First-principles data

formula, space group, system, functional, remark, result, experiment
tetragonal Ti3Cu4, I4/mmm, -, PBEsol+SOC, -, density of states N(E) averaged over approximately EF ± 0.2 eV 0.522 states/eV per atom; maximum local spin moment 0.289 Bohr magnetons; maximum absolute site-resolved orbital moment m_orb 0.003 Bohr magnetons, "ordered moment = 0.17 μB (single crystal, for Ti, 5 K, single-crystal neutron diffraction)"
tetragonal TiCo2Ni, I-4m2, -, RPA@PBEsol, doubtful: it includes the strain energy of another functional's geometry, formation enthalpy -0.22 eV atom⁻¹, -
orthorhombic Sr2ZrPbO6, Pmma, -, TPSSh, doubtful: it includes the strain energy of another functional's geometry, E − E(C2/m ordering) 2.414 meV per atom, -
monoclinic C4H12CuN2O6, C2/c, -, vdW-DF-C09, -, V/N 7.6 Å^3/atom, volume = 8.51 Å³/atom (diffraction)
monoclinic Cs4ZnCdSb2H2, Pm, uniaxial strain ε = -0.5% along [001], r²SCAN, -, average electron effective mass 0.40 m_0, -
trigonal PdRu6Sn4, P3m1, pressure: 3 GPa, LDA, -, magnetic moment 0.00 μB/atom, -
Hf5Sb4, I4/m, on the lattice of Hf5Bi4, GGA-PBEsol, -, density of states N(E) averaged over approximately EF ± 0.2 eV 0.936 states/eV per atom, -
PbCO3, Pmmn, at 8 GPa, TASK, -, average electron effective mass 1.28 m_0, -
monoclinic Sn4H8N2S2, C2/c, -, HSE06, -, average electron effective mass 0.65 m_0, -
Ge2H2Cl4, P21/c, -, rVV10, doubtful, directional harmonic mean hole mass ⟨1/mh*⟩⁻¹ 2.029 m_0, -
CdI2-type SiS2, P-3m1, -, r²SCAN+D3(BJ), -, 50th-percentile optical transition energy 6.904 eV; ΔE relative to I4/mcm 82.65 meV per atom, -
orthorhombic LiSb3O4Cl2, Amm2, -, HSE06, -, calculated min. direct gap 3.489 eV; arithmetic mean of the Voigt and Reuss shear moduli 26.57 GPa; VRH Young's modulus 67.71 GPa; Poisson's ratio νH in the Hill approximation 0.274; vL (polycrystal) 4.093 km s⁻¹; polycrystalline transverse sound velocity 2.283 km s⁻¹, -
Hf3Rh, Cmcm, -, r²SCAN, -, formation enthalpy -0.37 eV atom⁻¹, -
tetragonal pentaborane, I4mm, -, RPA@r²SCAN, doubtful: it includes the strain energy of another functional's geometry, formation enthalpy -0.01 eV atom⁻¹, -
rhombohedral TiSnPtS6, R3, (0001) in-plane biaxial strain of +1%, HSE06+D3, -, relative change in the (0001) interplanar spacing -0.946 %, -
rhombohedral Pt3CuGe6, R-3m, uniaxial strain ε = +2% along [0001], GGA-PBEsol, -, V/N 17.5 Å^3/atom, -
hexagonal PtNi7, P-6m2, -, MACE-MPA-0 (machine-learned potential), -, arithmetic mean of the Voigt and Reuss shear moduli 81.23 GPa; VRH Young's modulus 215.5 GPa; c11 338.6 GPa; c12 169.2 GPa; c13 125.6 GPa; c33 346.5 GPa, -
monoclinic Ge2SeTe, Cm, (001) in-plane biaxial strain of -1.5%, GW (G0W0@r²SCAN), -, calculated min. direct gap 0.844 eV, -
monoclinic SbTeSe3, P2_1/m, -, PET-OMat-S (machine-learned potential), doubtful: it relaxed to a cell whose proportions differ from the given one's by over 8%; without LO-TO splitting, ω_max(Γ) 235 cm-1, -
cubic Pt3Al, -, (111) in-plane biaxial strain of +1%, HSE06, -, calculated band-gap energy 0.00 eV, -
tetragonal SNF, P-42_1c, pressure: 2 GPa, GW (G0W0@r²SCAN), -, threshold energy for strong absorption (10 per micrometer) 6.534 eV; reflectivity R(λ = 589 nm) 8.625 %; refractive index at 589 nm 1.832; 589 nm extinction coefficient 0.000; refractive index at 193 nm 2.438; 193 nm extinction coefficient 0.117, -
rhombohedral Cd3Al2O6, R3m, keeping the Mg3Al2O6 lattice, vdW-DF3-opt2, -, calculated band-gap energy 0.43 eV, -
cubic Hf2PdZn, Fm-3m, -, PET-MAD-S 1.6 (machine-learned potential), -, frequency of the lowest Γ-point optical mode (negative values denote imaginary frequencies) 54.09 cm-1, -
Co7Sn, Fm-3m, -, GGA-PBEsol, -, V/N 11.5 Å^3/atom, -
monoclinic Ca5MgTe5S, Cm, (100) in-plane biaxial strain of -1.5%, GW (G0W0@r²SCAN), -, calculated min. direct gap 3.615 eV, -
hexagonal Ru9Al, P-6m2, -, PET-OMat-S (machine-learned potential), -, V/N 13.8 Å^3/atom, -
hexagonal Ti3Co3Si2Ge, P-6, -, r²SCAN, -, density of states N(E) averaged over approximately EF ± 0.2 eV 0.683 states/eV per atom, -
cubic VSi, P2_13, -, HSE06, -, V/N 12.9 Å^3/atom, -
tetragonal In3Ga2As5, I-4m2, -, MACE-MPA-0 (machine-learned potential), -, V/N 27.4 Å^3/atom, -
rhombohedral V4TiC5, R-3m, -, r²SCAN, -, formation enthalpy -0.69 eV atom⁻¹, -
trigonal GaYN2, P-3m1, -, rev-vdW-DF2, -, formation enthalpy -0.91 eV atom⁻¹, -
rhombohedral Co2PtAl4, R-3m, "R-3m chemical order, 50% hetero-pairs", LDA, -, density of states N(E) averaged over approximately EF ± 0.4 eV 0.472 states/eV per atom, -